DFT results

[r2SCAN] Mg4NiPt3 [I4/mmm]: unscreened free-carrier plasma energy ħω_p = 6.51 eV, lowest unscreened intraband plasma energy over electric-field directions = 5.45 eV, lowest plasmon energy = 15.58 eV, plasmonic quality factor −ε1/ε2 at 633 nm = 0.72, total solar absorptance of an opaque surface = 28 %, visible transmittance T_vis at a film thickness of 10 nm = 28 %
[r2SCAN] NbFe₄In [F4̄3m]: real permittivity ε′ at 633 nm = 2.9, imaginary part of the dielectric function at 633 nm = 25
[r2SCAN] LiSc₂TaN₄ [Fmm2]: magnitude of the Sc quadrupole coupling constant = 8.61 MHz, highest nuclear quadrupole resonance frequency of scandium = 1.84 MHz, electric field gradient Vzz at Ta = -27.6 ×10²¹ V/m², asymmetry parameter η of the Ta EFG tensor = 0.37, magnitude of the Ta quadrupole coupling constant = 2112 MHz, highest nuclear quadrupole resonance frequency of tantalum = 446 MHz
[r²SCAN+rVV10] C₁₂H₁₄CuF₃O₂ [P1̄]: hole effective mass at 6° from [111] = 6.3 m₀, effective mass of holes at 5° to the a-axis = 15 m₀, hole effective mass at 7° from [011̄] = 24 m₀
[r2SCAN] Ca₂Pd₄Ga₃Si [P4̄m2]: real permittivity ε′ at 633 nm = -15, imaginary part of the dielectric function at 633 nm = 14
[r²SCAN+rVV10] LaPdBi [P6₃mc]: total solar absorptance of an opaque surface = 52 %, visible transmittance T_vis at a film thickness of 10 nm = 19 %, hyperbolic window width = 0.00 eV, mean imaginary part of the interband dielectric function from 800 to 2500 nm = 9.3
[r²SCAN+rVV10] MgGa₂Te₃Se [P1]: electric field gradient Vzz at Mg = -0.50 ×10²¹ V/m², asymmetry parameter η of the Mg EFG tensor = 0.87, magnitude of the Mg quadrupole coupling constant = 2.39 MHz, highest nuclear quadrupole resonance frequency of magnesium = 0.646 MHz, electric field gradient Vzz at Se = -21.0 ×10²¹ V/m², asymmetry parameter η of the Se EFG tensor = 0.79
[r2SCAN] Ni₈In₂Bi [P4/mmm]: electric field gradient Vzz at In = -1.67 ×10²¹ V/m², asymmetry parameter η of the In EFG tensor = 0.00, magnitude of the In quadrupole coupling constant = 31.3 MHz, highest nuclear quadrupole resonance frequency of indium = 5.21 MHz, electric field gradient Vzz at Bi = -22.3 ×10²¹ V/m², asymmetry parameter η of the Bi EFG tensor = 0.00
[HSE06] Ca₂PbO₄ [Pbam]: computed Eg (direct) = 3.02 eV, computed band gap with SOC = 2.76 eV, computed minimum vertical band gap in the presence of SOC = 3.03 eV [observed: optical gap 2.94 eV (from a Tauc plot, at an unstated temperature, by diffuse reflectance, on a powder)]
[r²SCAN+rVV10] SnGe3Se4 [Pm]: effective mass of holes at 18° to the bc-plane normal = 0.29 m₀, mh* (∥ b) = 0.42 m₀, m* of holes at 18° from the c-axis = 1.9 m₀
[r2SCAN] V₅Cr₄Ru [P4/mmm] (remark: metallic, and in good metals electrons carry most of the heat): Pugh's ratio B/G = 1.96, speed of longitudinal sound waves = 5.92 km/s, shear wave velocity = 3.26 km/s, average elastic wave velocity vm = 3.64 km/s, Debye temperature = 463 K, minimum lattice thermal conductivity = 1.3 W/mK
[r2SCAN] LaPdGeSi [Cmcm]: reflectivity at 450 nm = 45 %, reflectivity at 550 nm = 48 %, reflectivity at 633 nm = 52 %, reflectivity at 650 nm = 53 %